Task: estimate the GGA-PBE result for AgCs5SeS2 (#8).
Answer: average volume per atom 44.3 Å³ per atom

Task: estimate the r²SCAN result for MnNi (#166) (remark: doubtful).
Answer: average volume per atom 10.4 Å³ per atom
Measurements on MnNi (P4/mmm) find a volume of 11.89 Å³/atom (diffraction).

Task: estimate the GGA-PBE result for PbHfSi2O8 (#35).
Answer: average volume per atom 10.7 Å³ per atom

Task: estimate the PET-OMAD-S+D3(BJ) (machine-learned potential) result for Al3PAs2 (#156).
Answer: average volume per atom 21.4 Å³ per atom

Task: estimate the EAM (force field) result for AlAg4 (#166).
Answer: average volume per atom 16.9 Å³ per atom

Q: What does GGA-PBE give for NaBiTi2O6 (C2/m)?
A: The average volume per atom is 15.7 Å³ per atom.

Task: estimate the MACE-MPA-0+D3(BJ) (machine-learned potential) result for SnZrSr2O6 (#12).
Answer: average volume per atom 13.8 Å³ per atom

Q: What does r²SCAN give for W2Mg5CaO12 (#2)?
A: The average volume per atom is 10.9 Å³ per atom.